Crystal; Space group; System; Method; Remark; Electron work function [eV]; lab value
(101) Sr2PdIn2Sn4 surface; I4/mmm, No. 139; t_film = 5.7 Å; vdW-DF-C09; -; 2.89; -
(101) Sc5RhAg4 surface; P4/mmm, No. 123; t_film = 9.7 Å; GGA-PBEsol; -; 3.61; -
PtPd4Bi; -; (010) film, ~8 Å thick, indexed on the ordered crystal's axes; r²SCAN; -; 4.74; -
(101) CaRuB surface; P4/nmm, No. 129; t_film = 10.6 Å; GGA-PBEsol; -; 3.91; -
(110) Y2ZnAl surface; P4/mmm, No. 123; t_film = 7.5 Å; GGA-PBEsol; -; 3.68; -
(001) Co8Au surface; I4/mmm, No. 139; t_film = 7.1 Å; HISS; doubtful: the run may have ended in a false, metastable or unconverged electronic or spin state; 4.24; -
(100) In8Al surface; I4/mmm, No. 139; t_film = 20.3 Å; GGA-PBEsol; -; 3.95; -
(010) ZrAgAl surface; Cmcm, No. 63; t_film = 8.0 Å; r²SCAN; -; 4.45; -
TiSn2TaS8; -; neutral S vacancy (next to 1 Sn and 2 Ta) in a sheet, 36-atom cell; HISS+SOC; doubtful; 5.49; -
EuAgSeF; -; (101) film, ca. 11 Å thick; GGA-PBEsol; doubtful; 3.74; -
(100) Ag8Cu surface; P-1, No. 2; t_film = 9.4 Å; optB88-vdW; -; 4.26; -
(11-20) Ti4GaC2S surface; P-6m2, No. 187; t_film = 4.7 Å; DFT-LDA; -; 3.89; -
Hf4ZrS8Te2; -; Cl substitutional on S (site 2 of 4) in a sheet, 1/24 substitution; GGA-PBEsol; -; 5.03; -
In2Ga4Te5Se; -; I substitutional on Te (site 3 of 5) in a sheet, 1/15 substitution; r²SCAN; doubtful; 3.60; -
(11-20) 1T-palladium diselenide surface; P-3m1, No. 164; t_film = 5.6 Å; r²SCAN; -; 5.47; PdSe2 (puckered pentagonal layered, Pbca): work function = 4.88 eV (film, 20 layers, Kelvin probe force microscopy)
Co2Ni; I41/amd; (001) surface, 10.3 Å film; r²SCAN; -; 4.53; -
Ti2Ga3; P4/m; (100) surface, 21.7 Å film; r²SCAN; -; 4.11; -
Sc3HfCu2; P4mm; (110) surface, 6.7 Å film; GGA-PBEsol; -; 3.35; -
CaLaS2; -; (110) film, approx. thickness: 12 Å, orientation: {100} (parent cubic basis), substitution: Mg for outermost Ca; WC; -; 2.44; -
(10-10) Ba2SrAu6 surface; P6/mmm, No. 191; t_film = 21.4 Å; r2SCAN+SOC; -; 3.23; -
(110) HfZrGe2 surface; Pmc21, No. 26; t_film = 9.4 Å; TM; -; 3.31; -
(10-10) ScTiNi surface; P-62m, No. 189; t_film = 3.6 Å; MS-B86bl; doubtful; 2.79; -
Ti2Ni2Ga; P4/mbm; (101) surface, 9.6 Å film; GGA-PBEsol; -; 3.70; -
(010) RuPtO4 surface; P21/c, No. 14; t_film = 4.5 Å; r2SCAN+SOC; -; 6.30; -
(100) NbW4Mo surface; C2/m, No. 12; t_film = 15.5 Å; GGA-PBEsol; -; 4.34; -
(11-20) Ta4AuSiC2 surface; P-6m2, No. 187; t_film = 6.3 Å; r²SCAN; -; 3.94; -
(110) CoPd2Al3 surface; P4/mmm, No. 123; t_film = 6.2 Å; GGA-PBEsol; -; 4.85; -
(100) HfAg3 surface; P4/nmm, No. 129; t_film = 4.8 Å; GGA-PBEsol; -; 4.04; -
Pt2PdTe6; -; (11-20) film, about 10 Å thick ({10-10} on the underlying hexagonal axes), with S for the outermost Te; GGA-PBEsol; -; 5.53; -
dinickel silicide (Ni2Si); Pmmn, No. 59; (010) surface plane, t_film = 9.4 Å; MGGAC; -; 5.11; Ni2Si (Pnma): work function = 4.9 eV
(110) V4Pt5Au surface; P4/mmm, No. 123; t_film = 7.6 Å; GGA-PBEsol; -; 4.99; -
(100) Ag8In surface; I4/mmm, No. 139; t_film = 4.3 Å; HSE; doubtful; 4.07; -